| formula | space group | system | theory | remark | volume [Å³ per atom] | observed |
|---|---|---|---|---|---|---|
| Sn<sub>3</sub>Te<sub>2</sub>I<sub>2</sub> | C2/m, No. 12 | - | LDA | - | 34.8 | - |
| Mg3O2Se | Immm | - | PBEsol+D3(BJ) | - | 12.7 | - |
| Co<sub>4</sub>Al<sub>3</sub>Ge | P4/mmm, No. 123 | (001) in-plane biaxial strain of -1% | PBEsol | - | 11.3 | - |
| anti-ReO3 copper(I) nitride | - | - | TPSSh | - | 13.8 | volume 13.87 Å³/atom (diffraction) |
| TlNO<sub>3</sub> (thallous nitrate) | R3m, No. 160 | - | PBEsol | - | 16.9 | TlNO3 (Pnma): volume 15.61 Å³/atom (300 K, diffraction) |
| anti-K2NiF4-type Ca<sub>4</sub>Sb<sub>2</sub>O | - | - | SG4 | - | 25.0 | volume 25.53 Å³/atom (diffraction) |
| InBPSb | R3m, No. 160 | - | SevenNet-0 (machine-learned potential) | doubtful: it relaxed to a cell whose proportions differ from the given one's by over 8% | 21.6 | - |
| ZrZnAl<sub>2</sub> | P4/mmm, No. 123 | - | MS-PBEl | - | 16.9 | - |